crystal & symmetry & case & functional & calculated lowest direct bandgap [eV] & observed \\
\hline
monoclinic Ag$_2$CO$_3$ & - & (001) slab, 10.0-Å-thick slab & LAK & 1.567 & - \\
zinc-blende CdS & F-43m & - & GLLB-SC & 2.218 & band gap = 2.4 eV (zincblende, 300 K, direct) \\
monoclinic KO$_3$Cl & - & (010) slab, 16.8-Å-thick slab & DFT-r2SCAN & 5.682 & bulk KO3Cl (P21/m): band gap = 8.0 eV (reflection and photoemission yield spectra) \\
TiAsI & P3m1, no. 156 & - & HSEsol & 1.397 & - \\
ordered GaAs$_{0.8}$Sb$_{0.2}$ & Imm2, no. 44 & (100) slab, 8.2-Å-thick slab & PBE0@PBE & 2.149 & - \\
r-BN & R3m & sheet, 1 layer & HSE06@PBE & 6.170 & BN (hexagonal (layered), P63/mmc): smallest direct gap = 6.42 eV (film, 300 K, photocurrent excitation spectroscopy) \\
antifluorite potassium chloroplatinate & Fm$\bar{3}$m, no. 225 & - & HSE06@PBE & 3.176 & - \\
ScGe$_2$SbSe$_5$ & P3m1, no. 156 & - & DFT-HSE06 & 0.983 & - \\